| compound | space group | system | theory | computed direct band gap [eV] | measured |
|---|---|---|---|---|---|
| hexagonal cadmium telluride | P6$_3$mc | uniaxial strain ε = +1% along [1-100] | r2SCAN0 | 2.584 | CdTe (P63mc): band gap = 1.47 eV (film, UV-Vis absorption) |
| hexagonal cesium magnesium chloride | - | +1.5% uniaxial deformation along [0001], cell otherwise fixed | HSE03 | 6.146 | unstrained CsMgCl3 (P63/mmc): band gap = 8.5 eV |